Simulation summary

Pt6PbAl in P4/mmm was studied in HSEsol, where its theoretical band gap equals 0.00 eV.

RbPbGeO3F in P-6m2 was studied in GW (G0W0@r2SCAN), where its theoretical band gap equals 5.02 eV.

Within evGW0@r2SCAN, C3H5AuClN in P21/m (at 2 GPa) is found to have a theoretical band gap of 5.42 eV.

Within r2SCAN+rVV10, Zr2AlB in R-3m is found to have a theoretical band gap of 0.00 eV.

Within mBJ, SrCaPb in Pnma ([010], [001] shear strain component = +3.6%) is found to have a theoretical band gap of 0.67 eV.

SnGeSi6 in P1 was studied in HSEsol, where its theoretical band gap equals 0.96 eV.

Within WC, Tl2MnSiTe4 in I-42m is found to have a theoretical band gap of 0.46 eV.

Within PBEsol+DMFT, manganese disulfide (MnS2) in Fd-3m is found to have a theoretical band gap of 0.00 eV. Experiment gives MnS2 (Pa-3) a band gap of 2.0 eV (approximate value quoted from Zhou et al.).

Within evGW0@PBEsol, B8P6SbAs in Amm2 (-2.4% [001] uniaxial strain) is found to have a theoretical band gap of 1.24 eV.

Within HSE06, Hg5ZnSe5Te in P3 (+2% biaxial strain in the (0001) plane) is found to have a theoretical band gap of 0.17 eV.

Within HSE12s, C15H7Cl2N4O2 in P21/c (under 2 GPa) is found to have a theoretical band gap of 0.48 eV.

Sr2Cu2MgO2Se2 in I4/mmm was studied in HSE06, where its theoretical band gap equals 2.60 eV.

Within PBEsol+DMFT, Pb2CuFeO3S in P4/nmm is found to have a theoretical band gap of 1.14 eV.

Within HSE06, AgGa5 in I4/mcm is found to have a theoretical band gap of 0.00 eV.

Within LDA, C6H12N2O4 in P-1 is found to have a theoretical band gap of 3.09 eV.

Within MS1, C6H4F4Br2P2 in P-1 is found to have a theoretical band gap of 3.08 eV.